Calculations on alpha-quartz BeF2 with AFQMC on the volume (with the RPA's size correction) yield a volume from auxiliary-field quantum Monte Carlo of 11.06 A^3/atom and a relative AFQMC correction to the equilibrium volume of 2.1 %. Experimentally, BeF2 (P3121) has a volume of 11.21 Å³/atom (100 K, diffraction).
Calculations on MgRhP (#198) with r2SCAN yield a signed spin polarisation of the current (majority +, minority −) of 0.00 %, a smallest principal plasma frequency of 2.87 eV, a plasma frequency maximized over polarization directions of 2.87 eV, a ρλ product of 29.3 10⁻¹⁶ Ω m², a resistivity–mean free path product along the most favorable axis of 29.3 10⁻¹⁶ Ω m² and a resistivity times electron mean free path along the axis where the product is largest of 29.3 10⁻¹⁶ Ω m².
Calculations on a (001)-oriented MgCdZn2S4 surface (#82) with r2SCAN yield a γ_surf of 0.73 J/m².
Calculations on InAl7N8 (Cm) with r2SCANh (remark: without LO-TO splitting) yield a maximum zone-center phonon frequency (no LO-TO splitting) of 769 cm⁻¹.
With AMSET without the carriers' screening of phonons (r2SCAN's bands fitted to HSE06's, with spin-orbit coupling), we obtain for CdInPS (#160) a polar optical phonon (POP) fraction of intrinsic hole scattering at 600 K of 94 %, a p-type power factor anisotropy at 600 K (AMSET, best-axis peak over worst-axis value at the same doping) of 4.1, a p-type PF_max (AMSET, best axis, 600 K) of 18.0 μW/(cm K²), a σ (p = 10¹⁹ cm⁻³, 600 K, AMSET) of 29 S/cm and an AMSET-calculated mobility at 600 K for a hole concentration of 10¹⁹ cm⁻³ of 18 cm² V⁻¹ s⁻¹.
Calculations on a (01-12)-oriented Mn2FeCr3O8 surface (#166) with r2SCAN+U yield a γ_surf of 1.50 J/m².
With r2SCAN, we obtain for a (110)-oriented NaSH surface (#11) a γ_surf of 0.17 J/m².
Calculations on W4Mo (#87) with r2SCAN yield an intermediate-to-maximum principal plasma frequency ratio of 1, a planar-surface αs of 38 %, a light transmittance τv of a layer of thickness 200 nm under daylight illumination of 0.00 %, a plasmonic quality factor −ε1/ε2 at 555 nm of 0.00, a reflectance at 555 nm of 57 % and an absolute reflectance anisotropy between polarizations at 555 nm of 0 points.
Calculations on a (100)-oriented Sr5Ta2O10 surface (#36) with r2SCAN yield a γ_surf of 0.79 J/m².
Calculations on CaY2Te4 (#10) with HSE06 yield a magnetic moment per atom of 0.00 Bohr magnetons per atom.
Calculations on dolomite CaMg(CO3)2 (#148) with r2SCAN+rVV10 yield a κL along a at 300 K (BTE, r2SCAN) of 7.91 W m-1 K-1, a lattice thermal conductivity along the b axis at 300 K (BTE, r2SCAN) of 7.91 W m-1 K-1, a lattice contribution to the c-axis thermal conductivity at 300 K from Boltzmann transport theory at the r2SCAN level of 6.43 W m-1 K-1, a κ-weighted median phonon MFP (r2SCAN, BTE, 300 K) of 19.2 nm, a mean κ_lat at 300 K with no phonon–isotope scattering (r2SCAN phonon BTE) of 7.46 W m-1 K-1 and a proportion of heat-carrying phonon scattering due to four-phonon interactions in an r2SCAN BTE calculation at 300 K of 14.4 %. As measured, CaMg(CO3)2 (R-3) has a thermal conductivity of 4.7 W/(m K) (dolomite, single crystal, in the basal plane, 298 K) and a thermal conductivity of 4.3 W/(m K) (dolomite, single crystal, along c, 298 K).
Calculations on PtSnO4 (#10) with G₀W₀@r2SCAN yield a calculated difference between the direct and fundamental G0W0 band gaps without excitonic effects of 0.00 eV.
Calculations on a (102)-oriented NbCuSi2 surface (#129) with r2SCAN yield a vacuum work function of 4.54 eV.
With a thermal average over PBEsol's bands (fitted to HSE06's), we obtain for spinel CdAl2O4 an electron conductivity effective mass (HSE06) of 0.354 m_0.
With HSE06, we obtain for K2LiVO4 (#12) a calculated min. direct gap of 5.70 eV.
Calculations on Nd2CdO2Se2 (#137) with HSE06 (remark: 4f levels left out) yield a calculated Eg of 3.02 eV.